Computed values

r2SCAN predicts that intermetallic Ta5Nb (P2/m) (+1.5% biaxial strain in (001), no Poisson relaxation) has a mean density of states in a window of roughly ±0.2 eV centred on EF of 1.280 states/eV per atom, a total energy per atom referenced to zero strain of 10.65 meV per atom and a ⟨σ∥⟩ (tension positive) of 6.250 GPa.
rev-vdW-DF2 predicts that MnTe2 (manganese telluride) (P6_3/mmc) has a ΔEf of -0.10 eV atom⁻¹. Experiment gives MnTe2 (Pa-3) a formation enthalpy of -125 kJ/mol, or -0.431 eV per atom (at 298 K, from electromotive forces at 300–450 K).
MACE-MPA-0 (machine-learned potential) predicts that In2Al3As4Sb (R3m) (under uniaxial strain of +1.6% in the [11-20] direction) has a volume per atom of 27.0 Å3/atom.
LAK gives FeRhPdSn (F-43m) (at 15 GPa) a magnetic moment per atom of 0.86 μB/atom.
PBEsol gives V2InC (vanadium indium carbide) (P6_3/mmc) (biaxial ε∥ = +1.5%, (0001) plane) a volume per atom of 13.2 Å3/atom.
PBE+D3 predicts that Cu2In2S3Se (C2) has a volume per atom of 21.9 Å3/atom.
LDA predicts that TaNb3C2N2 (Cm) (under uniaxial strain of -1% in the [010] direction) has a calculated VBM–CBM gap of 0.00 eV.
Stillinger-Weber (force field) predicts that CdZnSeTe (R3m) (biaxial ε∥ = -1.2%, (10-10) plane) has a lowest optical phonon frequency at Γ (imaginary shown as negative) of 68.86 cm⁻¹.
RPBE gives ordered Si0.5Ge0.25Sn0.25 (P3m1) (+2.4% biaxial strain in (11-20), no Poisson relaxation) a mean density of states in a window of roughly ±0.2 eV centred on EF of 0.195 states/eV per atom.
EAM (force field) predicts that Al (Fm-3m) has a θD from the mean sound velocity of 450.9 K. Experiment gives it a Debye temperature of 385 K (calorimetric, Debye fit near T = 0.3 theta).
r²SCAN+rVV10 gives GeSi4C4Sn (P3m1) (at 6 gigapascals) a mean density of states in a window of roughly ±0.2 eV centred on EF of 0.167 states/eV per atom.
LDA gives B2 MgAg (Pm-3m) a volume per atom of 16.9 Å3/atom. Experimentally, MgAg (Pm-3m) has a volume of 16.85 Å³/atom (diffraction).
HSE06@PBE predicts that TaO2F (P4/mmm) (+0.75% uniaxial strain along [110]) has a calculated smallest valence-to-conduction band gap at the same k-point of 4.321 eV. In experiments on unstrained TaO2F (Pm-3m), the optical gap is 4.1 eV (powder, diffuse reflectance).
optB86b-vdW gives α-Sn (Fd-3m) a Poisson's ratio (Voigt–Reuss–Hill average) of 0.278, an empirical Vickers hardness estimate of 3.089 GPa, a longitudinal wave velocity of the polycrystalline aggregate of 3.478 km s⁻¹, a transverse elastic wave velocity in the polycrystal of 1.929 km s⁻¹ and a θD from the mean sound velocity of 194.0 K. Experiment gives it a Debye temperature of 210 K (gray). Experiment gives Sn (I41/amd) a Poisson's ratio of 0.36, a Knoop hardness of 0.0706 GPa (polycrystal, 50 g load), a longitudinal speed of sound of 3.32 km/s (polycrystal, 295 K) and a transverse speed of sound of 1.7 km/s (isotropic).
r2SCAN predicts that In3GaSbAs3 (Pmm2) has a first-shell As bond distance (max.) of 2.654 angstrom.
PBEsol predicts that Hf2Zr2NbO10 (hafnium zirconium niobium oxide) (R-3m) has a volume per atom of 10.6 Å3/atom.
PBE predicts that cubic SrTiO3 (Pm-3m) has a crystal density of 4.977 g/cm3, an average nearest-neighbor distance ⟨dNN⟩ of 2.134 angstrom, a length of lattice vector a of 3.941 angstrom and an average Sr-site bond length (12 nearest neighbors) of 2.787 angstrom. Experiment gives it a density of 5.123 g/cm³ (298 K) and a = 3.905 Å (cubic perovskite, single crystal, XRD).
HSE06@PBE gives ordered Mg0.5Zn0.5O (R-3m) (biaxial ε∥ = -2%, (0001) plane) a calculated smallest valence-to-conduction band gap at the same k-point of 4.684 eV. Measurements on Mg0.5Zn0.5O (alloy, P63mc) find a band gap of 4.5 eV (film).
optB88-vdW predicts that GeSiO4 (C2) (+2.4% uniaxial strain along [100]) has a calculated smallest valence-to-conduction band gap at the same k-point of 3.849 eV.
PBE predicts that a nanosheet of ordered In0.5Ga0.5S (remark: doubtful) has an IP of 6.47 eV.
PBEsol gives Ge2Si (I-4m2) (+2% biaxial strain in the (110) plane, other dimensions held) (remark: without LO-TO splitting) a highest phonon wavenumber at q = 0 (without LO–TO splitting) of 385 cm⁻¹.
optB88-vdW predicts that AlTaSe4 (aluminum tantalum selenide) (P-6m2) (at 0.5 gigapascals) (remark: doubtful) has a mean density of states in a window of roughly ±0.4 eV centred on EF of 0.745 states/eV per atom.
PBE gives intermetallic HfTa (Cmmm) a mean density of states in a window of roughly ±0.2 eV centred on EF of 1.685 states/eV per atom and an average electron speed at the Fermi level of 4.037 10⁵ m/s.
PBE+D3(BJ) predicts that Ti2SiO2 (I-4m2) has a crystal density of 3.301 g/cm3, an average nearest-neighbor distance ⟨dNN⟩ of 1.968 angstrom, a length of lattice vector a of 3.065 angstrom, a c of 16.69 angstrom and an average Si-site bond length (4 nearest neighbors) of 2.640 angstrom.